First-principles data

With HSE06 hybrid DFT, we obtain for cubic lithium bismuthide a volume of 18.5 Å³/atom.

Calculations on Rh3Ti (Pm-3m, #221) with r2SCAN meta-GGA yield a volume of 14.0 Å³/atom. Measurements on it find a volume of 13.96 Å³/atom (diffraction).

With r²SCAN+rVV10, we obtain for GaCsTe2 (I-4m2, #119) an E_form of -0.82 eV/atom.

Calculations on calcium hydride bromide (P4/nmm, #129) with rev-vdW-DF2 yield a magnetic moment per atom of 0.00 μB per atom.